First-principles data

NiCu2Ta4 [#65]
functional: OFR2
average volume per atom: 14.8 A^3/atom

beta-Ga2O3 [C2/m]
functional: evGW0@PBEsol
theoretical minimum direct band gap: 4.417 eV
lab value: smallest direct gap 4.76 eV (β, monoclinic)

ordered Hg0.2Zn0.8Te [#44]
functional: Stillinger-Weber (force field)
G_H: 18.95 GPa
aggregate Young's modulus Y (VRH): 50.52 GPa
Poisson's ratio ν_H in the Hill approximation: 0.333
aggregate compressional wave velocity V_P: 3.488 km s⁻¹
transverse sound velocity v_t of the polycrystalline aggregate: 1.746 km s⁻¹
Debye temperature Θ_D from the average sound velocity: 188.9 K

AlSc5YN7 [#160]
functional: GGA-PBEsol
remark: without LO-TO splitting
ω_max(Γ): 662 cm-1

1T-tantalum diselenide [#164], under uniaxial strain of -1% in the [1-100] direction
functional: rVV10
lowest Γ-point phonon frequency excluding acoustic modes (imaginary reported as negative): 137.9 cm-1

Ga2Al2GeAs2Se [#5]
functional: MACE-MPA-0+D3(BJ) (machine-learned potential)
G_H: 28.71 GPa
aggregate Young's modulus Y (VRH): 75.76 GPa
ω_max(Γ) of the simulation cell: 346.1 cm-1
formation energy referenced to the I-42m phases of Ga4GeAs2Se and Al4GeAs2Se: -3.940 meV per atom
Poisson's ratio ν_H in the Hill approximation: 0.320
aggregate compressional wave velocity V_P: 4.937 km s⁻¹

Sc3MgC [#221]
functional: HSE
theoretical bandgap: 0.00 eV

Ag4ScY [#65]
functional: HSE12s
theoretical bandgap: 0.00 eV

Cd3PbS4 [#121]
functional: SevenNet-0+D3(BJ) (machine-learned potential)
average volume per atom: 27.4 A^3/atom

Ti2CuAl5 [P4/mmm]
functional: r²SCAN
average volume per atom: 15.4 A^3/atom

VWP2 [P-3m1]
functional: PBEsol+DMFT
maximum long-time d-shell magnetic moment in the paramagnetic phase: 0.183 μ_B
maximum short-time (τ = 0) d-shell moment: 1.845 μ_B
quasiparticle mass enhancement 1/Z: 1.164

LiTa2 [#11], 10 GPa
functional: HSE
remark: without LO-TO splitting
ω_max(Γ): 489 cm-1

beta-copper aluminum oxide
functional: OFR2
average volume per atom: 10.9 A^3/atom
lab value: CuAlO2 (R-3m): volume 10.04 Å³/atom (diffraction)

CSi5 [#36]
functional: GGA-PBEsol
remark: without LO-TO splitting
ω_max(Γ): 685 cm-1

FeHfBa2O6 [#225]
functional: optB86b-vdW+SOC
magnetic moment: 0.20 μ_B/atom

AgCuSe4O10 [#2]
functional: SevenNet-0+D3(BJ) (machine-learned potential)
average volume per atom: 15.0 A^3/atom

SnIn2Rh2 [#164]
functional: vdW-DF
N(E) within ~0.2 eV of E_F: 0.615 states/eV per atom

full-Heusler Co2TiSi
functional: HSE
average volume per atom: 11.8 A^3/atom

ordered Sr0.5Ca0.5S3 [#81]
functional: BEEF-vdW
theoretical bandgap: 1.68 eV

IrCoLuGe2 [#119]
functional: PBEsol+DMFT
maximum long-time d-shell magnetic moment in the paramagnetic phase: 0.147 μ_B
maximum short-time (τ = 0) d-shell moment: 1.405 μ_B
quasiparticle mass enhancement 1/Z: 1.178

In4BAs4Sb [#160]
functional: SevenNet-0 (machine-learned potential)
lowest Γ-point phonon frequency excluding acoustic modes (imaginary reported as negative): 19.42 cm-1

SrPd2GaP [I4mm]
functional: r²SCAN
average volume per atom: 18.8 A^3/atom

ordered AgCl0.75Br0.25 [#121], under uniaxial strain of +1.5% in the [001] direction
functional: HSE
theoretical bandgap: 2.63 eV

NaK2RbBr4 [#10], +3% (001) biaxial strain
functional: HSE03
theoretical minimum direct band gap: 4.940 eV

OsBeGe [#107]
functional: r²SCAN
average volume per atom: 12.1 A^3/atom

ZnHg3SeTe3 [#25], +2.4% (001) biaxial strain
functional: GAM
lowest Γ-point phonon frequency excluding acoustic modes (imaginary reported as negative): 21.29 cm-1

Ba2N2I [#15]
functional: BEEF-vdW
average volume per atom: 28.2 A^3/atom

NiAuCaGe2 [#119]
functional: PBEsol+DMFT
maximum long-time d-shell magnetic moment in the paramagnetic phase: 0.112 μ_B
maximum short-time (τ = 0) d-shell moment: 0.977 μ_B
quasiparticle mass enhancement 1/Z: 1.235

InAgMg2Se4 [#8]
functional: PET-MAD-S 1.6 (machine-learned potential)
bulk modulus K: 44 GPa

MgCdS2 [I-42d]
functional: r²SCAN
average ε_∞: 4.499
mean long-wavelength refractive index: 2.121
birefringence (n_e − n_o): -0.001

α-PtTi, under uniaxial strain of +1.5% in the [001] direction
functional: HSE
N(E) within ~0.2 eV of E_F: 0.677 states/eV per atom
mean magnitude of the group velocity on the Fermi surface: 4.357 10⁵ m/s
E_strained − E_unstrained: 2.993 meV per atom
uniaxial stress (tension positive): 4.062 GPa

PdPt5 [#65]
functional: BLYP
N(E) within ~0.2 eV of E_F: 2.047 states/eV per atom